1. cubic K3Ge13Si4 [#227]: r²SCAN ΔH_f -0.05 eV/atom
2. hexagonal La12Ru36Si23C [#187]: GGA-PBEsol ΔH_f -0.62 eV/atom
3. TmTiO3Cl [C2/m]: r²SCAN ΔH_f -3.44 eV/atom
4. cubic Hf3Os4Ga [#229]: r²SCAN ΔH_f -0.57 eV/atom
5. monoclinic Na3Li2Cu5O6F2 [#11]: r²SCAN ΔH_f -1.49 eV/atom
6. monoclinic Cu3ZnInSnO6 [#5]: HSE ΔH_f -1.20 eV/atom
7. MgSiP2 [Pna21]: r²SCAN ΔH_f -0.52 eV/atom
8. CoO [P4/nmm]: r²SCAN+U+rVV10 ΔH_f -0.91 eV/atom; vs experiment: CoO (Fm-3m): formation enthalpy = -237.9 kJ/mol
9. tetragonal NaLiIn2Te4 [#82]: HSE06+D3 ΔH_f -0.66 eV/atom
10. triclinic Fe8VO3(PO4)(P2O7)3 [#1]: r²SCAN+U ΔH_f -2.21 eV/atom
11. CdI2-type nickel ditelluride: r²SCAN ΔH_f -0.23 eV/atom; vs experiment: formation enthalpy = -21 kcal/mol (298 K)
12. Fe3NiAl4 [P4/mmm]: r²SCAN ΔH_f -0.34 eV/atom
13. Rh5IrSe8 [P2/m]: r²SCAN ΔH_f -0.40 eV/atom
14. LaO(NO3) [Pcca]: r²SCAN ΔH_f -1.83 eV/atom
15. monoclinic Sr2CdMoO6 [#14]: r²SCAN ΔH_f -2.52 eV/atom
16. trigonal Ti2AgC [#164]: r²SCAN ΔH_f -0.54 eV/atom